| compound | space group | case | experimental value | functional | remark | result |
|---|---|---|---|---|---|---|
| CuNiRu2O6 | P-1 | - | - | r2SCAN+U | - | formation energy from the elements -1.02 eV atom⁻¹ |
| FePdPt₉Cr₂Te₂₀ | P3m1 | - | - | r2SCAN | - | formation energy from the elements -0.36 eV atom⁻¹ |
| CrNb5O6 | I4/mmm | - | - | r2SCAN | - | magnetization M 0.00 μB per atom |
| orthorhombic copper germanate | - | - | - | r2SCAN+U | - | maximum local magnetic moment 0.73 μB; μ_0M_s 0.00 T; ferromagnetic stabilization energy relative to the lowest competing magnetic order -15.3 meV per magnetic atom |
| CaSO₄ (calcium sulfate) | P-6 | - | - | r2SCAN | - | magnetization M 0.00 μB per atom |
| NaLa2Sb3O11 | Pn-3 | - | - | r2SCAN | - | magnetization M 0.00 μB per atom |
| Cr₂UO₆ | P4₂/mnm | couplings: orders-hse06, transition: Curie, tesla: 5 | - | HSE06 fit to orders, Monte Carlo | - | TC (HSE06, energy mapping) 27 K |
| YMoB₄ | Pbam | - | - | r2SCAN+rVV10 | - | calculated density 5.99 g/cm3; ΔE vs. competing phases -42 meV/atom; cohesive energy per atom 6.61 eV atom⁻¹ |
| BiCrO₄ | I4₁md | - | - | r2SCAN+U | - | formation energy from the elements -1.56 eV atom⁻¹ |
| K₃SnOF₅ | P2₁ | - | - | r2SCAN | - | magnetization M 0.00 μB per atom |
| Ca₂MnRuO₆ | P2₁/c | - | - | r2SCAN | not an altermagnet | current spin polarization along the optimal direction 0.00 %; maximum altermagnetic spin splitting 0.00 eV; mean altermagnetic spin-splitting energy ⟨ΔE⟩ 0.000 eV |
| Ba₂PdO₃ | Immm | - | - | HSE06 | - | calculated Eg 1.68 eV |
| GaMoO₂ | P2₁/m | - | - | r2SCAN | - | calculated density 6.88 g/cm3; ΔE vs. competing phases 106 meV/atom; cohesive energy per atom 5.15 eV atom⁻¹; DOS at the Fermi level 0.10 per eV per atom |
| Ba3P2F4 | C2221 | - | - | HSE06 | - | calculated minimum direct band gap 1.13 eV; calculated band gap in the presence of spin-orbit coupling 1.13 eV |
| MnFeAl₁₀ | P312 | - | - | r2SCAN | - | maximum local magnetic moment 2.99 μB; μ_0M_s 0.00 T; absolute spin polarisation at the Fermi level 0.00 %; ferromagnetic stabilization energy relative to the lowest competing magnetic order -70 meV per magnetic atom |
| Lu₂BeO₄ | C2/m | - | - | HSE06 | - | calculated minimum direct band gap 4.80 eV |
| InSn₂Bi | Pmmn | (001)-oriented surface | - | r2SCAN+rVV10 | - | workfunction 3.87 eV |
| ZrNbO4 | C2/m | - | - | r2SCAN | - | B0 179 GPa |
| SrSc2O2 | I4/mmm | - | - | r2SCAN | - | maximum local magnetic moment 0.46 μB; μ_0M_s 0.00 T; absolute spin polarisation at the Fermi level 0.00 %; ferromagnetic stabilization energy relative to the lowest competing magnetic order -38 meV per magnetic atom |
| VBe12 | I4/mmm | - | - | r2SCAN | - | maximum local magnetic moment 0.81 μB; μ_0M_s 0.00 T; absolute spin polarisation at the Fermi level 0.00 %; ferromagnetic stabilization energy relative to the lowest competing magnetic order -18 meV per magnetic atom |
| PbZrS₃ | Pnma | - | - | r2SCAN | - | formation energy from the elements -1.36 eV atom⁻¹ |
| CoPd₂ZrO₆ | Cm | - | - | r2SCAN+U | - | formation energy from the elements -1.68 eV atom⁻¹ |
| Fe3Ni4Zn | P4/mmm | - | - | r2SCAN | - | volume per atom 11.3 Å³ per atom |
| C20H18O2N4 | C2/m | - | - | HSE06+D3 | - | magnetization M 0.00 μB per atom |
| SrZrO₃ (SZO) | P2₁/c | - | SrZrO3 (Pnma): bulk modulus 157 GPa (powder, quoted from McKnight et al. and Knight and Bull) | r2SCAN | - | B0 112 GPa |
| Sr3BiO5 | P-1 | - | - | r2SCAN | - | volume per atom 17.2 Å³ per atom |
| Pr2Cd6O8(O2) | P21/c | - | - | r2SCAN | 4f moments left out | magnetization M 0.00 μB per atom |
| Ba₃Sn₃Bi₄ | P2₁/m | - | - | r2SCAN | - | calculated density 6.97 g/cm3; ΔE vs. competing phases 74 meV/atom; cohesive energy per atom 3.12 eV atom⁻¹; DOS at the Fermi level 0.38 per eV per atom |
| CO₂ (carbon dioxide) | C2 | - | CO2 (solid, Pa-3): density 1530 kg/m³, or 1.53 g/cm³ (194 K) | optB86b-vdW | - | calculated density 2.41 g/cm3; ΔE vs. competing phases 249 meV/atom |
| PtAlNbO₆ | Pnc2 | - | - | r2SCAN | - | calculated density 7.33 g/cm3; ΔE vs. competing phases 66 meV/atom; cohesive energy per atom 5.84 eV atom⁻¹ |
| NiZn2Al | P2/m | - | - | r2SCAN | - | volume per atom 13.1 Å³ per atom |
| SrY3HfN5 | C2/c | - | - | r2SCAN | - | magnetization M 0.00 μB per atom |